Calculated properties

PBEsol run on PbZnSeTe [P3m1] finished: calculated E_g = 0.43 eV
r²SCAN run on Cu2Sr2O5 [Pbam], under uniaxial strain of -2.4% in the [100] direction finished: calculated E_g = 0.00 eV
LDA run on CS2 [P42/mnm], at 2 GPa finished: calculated E_g = 1.77 eV
HSE06 run on Co2Ru3 [I4/mmm], under uniaxial strain of +2.4% in the [001] direction, other dimensions fixed finished: calculated E_g = 0.00 eV
M06-HF run on Ga2InTeSe2 [P3m1], under an applied pressure of 0.5 GPa finished: calculated E_g = 5.47 eV
HSE06 run on ZnHg2MgTe4 [Pmm2], under uniaxial strain of -1% in the [001] direction finished: calculated E_g = 1.14 eV
r²SCAN run on GaLuCl6 [C2] finished: calculated E_g = 4.14 eV
BLYP run on PtTiSi [P-62m] finished: calculated E_g = 0.00 eV
rev-vdW-DF2 run on C22H18O2 [P-1], under an applied pressure of 0.5 GPa finished: calculated E_g = 1.95 eV
DD-RSH-CAM run on Cs3PSeS2 [Cc] finished: calculated E_g = 4.00 eV
HSE06 run on Ti3ZnLi2O8 [P2_13], (001) plane strained biaxially by +0.8% finished: calculated E_g = 4.93 eV
M06-2X run on C4H12I4N2 [P-1], at 9 GPa finished: calculated E_g = 4.61 eV
GW (G0W0@r2SCAN) run on C18H14O2Se2 [P-1] finished: calculated E_g = 2.07 eV
HSE06@PBE run on SnKAs [P6_3mc], (10-10) plane strained biaxially by +1% finished: calculated E_g = 0.67 eV [measured: unstrained SnKAs (P63mc): optical gap 0.65 eV (from a Tauc plot for an indirect gap, at an unstated temperature, by diffuse reflectance)]
HSE06 run on CaGe2P2 [R-3m], (0001) plane strained biaxially by +0.8% finished: calculated E_g = 0.00 eV
HSE06 run on Cu2Ni5Ti [I4/mmm], (001) plane strained biaxially by +1.6% finished: calculated E_g = 0.00 eV